Computed values

formula  space group  case  theory  result  lab value
Ir3Co7  P3m1  -0.5% biaxial strain in the (0001) plane  PBEsol  a-axis lattice constant 2.587 Å; c 20.21 Å; mass density 14.02 g/cm^3; average nearest-neighbor distance 2.478 Å; smallest first-neighbour distance of cobalt 2.420 Å; longest center-to-vertex distance in the Co coordination polyhedron 2.587 Å  -
CoAl4 intermetallic  I4/m, No. 87  -  PBEsol  a-axis lattice constant 6.069 Å; c 3.771 Å; mass density 3.990 g/cm^3; average nearest-neighbor distance 2.642 Å; smallest first-neighbour distance of aluminum 2.633 Å; longest center-to-vertex distance in the Al coordination polyhedron 2.799 Å  -
magnesium zinc sulfide (Mg6ZnS7)  R-3m, No. 166  -  PBE  a-axis lattice constant 3.683 Å; c 63.09 Å; mass density 2.928 g/cm^3; average nearest-neighbor distance 2.600 Å  -
tantalum molybdenum selenide (TaMoSe4)  Pmmn, No. 59  (010)-plane biaxial strain: +1.5%  PBE+D3(BJ)  a-axis lattice constant 3.403 Å; b lattice parameter 12.48 Å; c 5.907 Å; mass density 7.850 g/cm^3; average nearest-neighbor distance 2.560 Å; smallest first-neighbour distance of molybdenum 2.555 Å  -
hafnium zirconium nitride (Hf3ZrN2)  Amm2, No. 38  under uniaxial strain of +2.4% in the [001] direction  PBEsol  a-axis lattice constant 3.218 Å; b lattice parameter 7.437 Å; c 7.725 Å; mass density 11.76 g/cm^3; average nearest-neighbor distance 2.222 Å; smallest first-neighbour distance of hafnium 2.205 Å  -
cadmium indium gallium selenide (CdInGaSe4)  I-4, No. 82  -  r2SCAN  a-axis lattice constant 5.803 Å; c 11.41 Å; mass density 5.296 g/cm^3; average nearest-neighbor distance 2.486 Å; smallest first-neighbour distance of selenium 2.424 Å; longest center-to-vertex distance in the Se coordination polyhedron 2.668 Å  -
K2AgSbCl6  Fm-3m  -  r2SCAN  a-axis lattice constant 10.57 Å; mass density 2.925 g/cm^3; average nearest-neighbor distance 2.856 Å  -
tungsten molybdenum oxide (WMoO6)  -  sheet  PBE  a-axis lattice constant 3.724 Å; b lattice parameter 3.851 Å; average nearest-neighbor distance 1.786 Å; vertical distance between the top and bottom atoms 6.440 Å; smallest first-neighbour distance of molybdenum 1.679 Å; longest center-to-vertex distance in the Mo coordination polyhedron 2.109 Å  -
tantalum niobium oxide (TaNbO5)  P2/m, No. 10  (001)-plane biaxial strain: +2.4%  r2SCAN  a-axis lattice constant 5.713 Å; b lattice parameter 3.643 Å; c 12.12 Å; mass density 4.659 g/cm^3; average nearest-neighbor distance 1.858 Å; longest center-to-vertex distance in the O coordination polyhedron 1.934 Å  -
brookite TiO2  Pbca, No. 61  under uniaxial strain of +1.5% in the [010] direction  PBE  a-axis lattice constant 5.147 Å; b lattice parameter 9.403 Å; c 5.481 Å; mass density 4.000 g/cm^3; average nearest-neighbor distance 1.890 Å; smallest first-neighbour distance of oxygen 1.869 Å  TiO2 (oP24, Pbca): a = 9.19 Å (on the paper's own axes); unstrained TiO2 (brookite, Pbca): density = 4.1 g/cm³
cubic double perovskite Ba2CaOsO6  -  -  PBEsol  a-axis lattice constant 8.344 Å; mass density 6.871 g/cm^3; average nearest-neighbor distance 2.163 Å  a = 8.362 Å (B-site ordered cubic double perovskite, powder, 280 K, Rietveld refinement)
Rb2Cs2PCl  R-3m, No. 166  -  PBE  a-axis lattice constant 5.970 Å; c 28.22 Å; mass density 2.877 g/cm^3; average nearest-neighbor distance 3.470 Å  -
indium lithium oxide (InLiO)  P4/mmm, No. 123  (001)-plane biaxial strain: -0.75%  PBEsol  a-axis lattice constant 2.961 Å; c 4.468 Å; mass density 5.841 g/cm^3; average nearest-neighbor distance 2.140 Å; smallest first-neighbour distance of indium 2.234 Å; longest center-to-vertex distance in the In coordination polyhedron 2.234 Å  -
Sc2Ge2Te5  P-3m1, No. 164  (0001)-plane biaxial strain: +4.5%  rev-vdW-DF2  a-axis lattice constant 4.356 Å; c 16.49 Å; mass density 5.352 g/cm^3; average nearest-neighbor distance 2.961 Å; smallest first-neighbour distance of tellurium 2.879 Å; longest center-to-vertex distance in the Te coordination polyhedron 3.114 Å  -
Cs2AgNi3F12  R-3m  -  PBE+U  a-axis lattice constant 7.330 Å; c 18.72 Å  -
potassium molybdenum fluoride (K3MoF6)  Fm-3m, No. 225  pressure: 5 GPa  PBEsol  a-axis lattice constant 8.681 Å; mass density 3.322 g/cm^3; average nearest-neighbor distance 2.252 Å; smallest first-neighbour distance of fluorine 2.006 Å; longest center-to-vertex distance in the F coordination polyhedron 2.006 Å; change in cell volume -9.483 %  K3MoF6 ((NH4)3FeF6 type, Fm-3m) at ambient pressure: a = 8.784 Å (single crystal, X-ray diffraction), density = 3.23 g/cm³
BeTm2Co2Zn  P21/m  -  PBE  a-axis lattice constant 6.645 Å; b lattice parameter 3.959 Å; c 7.310 Å; conventional unit-cell parameter β 92.40 degrees  -
ScCu3In2O6  C2/m  +0.8% biaxial strain in the (001) plane  PBEsol  a-axis lattice constant 5.730 Å; b lattice parameter 9.927 Å; c 6.015 Å; mass density 5.744 g/cm^3; average nearest-neighbor distance 1.908 Å; smallest first-neighbour distance of oxygen 1.819 Å  -
InAlPSb  Pmm2, No. 25  pressure: 0.5 GPa  PBEsol  a-axis lattice constant 5.230 Å; b lattice parameter 5.224 Å; c 3.145 Å; mass density 5.693 g/cm^3; average nearest-neighbor distance 2.692 Å; smallest first-neighbour distance of indium 2.666 Å  -
indium gallium oxide (InGaO3)  R3c, No. 161  -  PBEsol  a-axis lattice constant 5.267 Å; c 13.81 Å; mass density 6.982 g/cm^3; average nearest-neighbor distance 1.980 Å  -
Ge5Si3C2  R3m, No. 160  -  PBEsol  a-axis lattice constant 3.623 Å; c 45.57 Å; mass density 4.533 g/cm^3; average nearest-neighbor distance 2.156 Å; smallest first-neighbour distance of silicon 2.149 Å; longest center-to-vertex distance in the Si coordination polyhedron 2.399 Å  -
Zn3P2  Ia-3  -  PBE  a-axis lattice constant 11.45 Å; mass density 4.564 g/cm^3; average nearest-neighbor distance 2.382 Å  Zn3P2 (P42/nmc): density = 4.54 g/cm³ (300 K, X-ray)
lithium iron copper oxide (Li2FeCuO4)  I-4m2, No. 119  under uniaxial strain of -1.5% in the [001] direction  PBEsol  a-axis lattice constant 4.049 Å; c 8.159 Å; mass density 4.896 g/cm^3; average nearest-neighbor distance 1.935 Å; smallest first-neighbour distance of iron 1.830 Å; longest center-to-vertex distance in the Fe coordination polyhedron 2.026 Å  -
rubidium lanthanum zirconium oxide (RbLaZr2O6)  Amm2, No. 38  (001)-plane biaxial strain: +1.6%  PBE  a-axis lattice constant 8.522 Å; b lattice parameter 5.981 Å; c 5.879 Å; mass density 5.572 g/cm^3; average nearest-neighbor distance 2.209 Å; smallest first-neighbour distance of zirconium 2.074 Å  -